Computed values

Task: estimate the PBE result for TbCo9Si4 in I4/mcm, #140.
Answer: unit-cell parameter a 7.697 angstrom and cell length c 11.43 angstrom
Experimentally, it has a = 7.783, c = 11.488 Å (diffraction).

Task: estimate the PBE result for ZnSiPBi in R3m, #160 (P = 1.5 GPa).
Answer: unit-cell parameter a 4.014 angstrom, cell length c 21.00 angstrom, density 5.668 g/cc, average nearest-neighbour interatomic distance 2.435 angstrom, minimum first-shell distance around P 2.328 angstrom and d_max from P to its first coordination shell 2.412 angstrom

Q: What does r2SCAN give for YInGa2N4 in I-4?
A: The unit-cell parameter a is 4.895 angstrom, the cell length c is 9.289 angstrom, the density is 5.958 g/cc and the average nearest-neighbour interatomic distance is 2.028 angstrom.

Task: estimate the PBEsol result for Sr2CrReO6 in Fm-3m (remark: doubtful).
Answer: unit-cell parameter a 7.766 angstrom, density 7.224 g/cc, average nearest-neighbour interatomic distance 2.095 angstrom, minimum first-shell distance around Sr 2.746 angstrom and d_max from Sr to its first coordination shell 2.746 angstrom
As measured, it has a = 7.815 Å (powder, X-ray diffraction).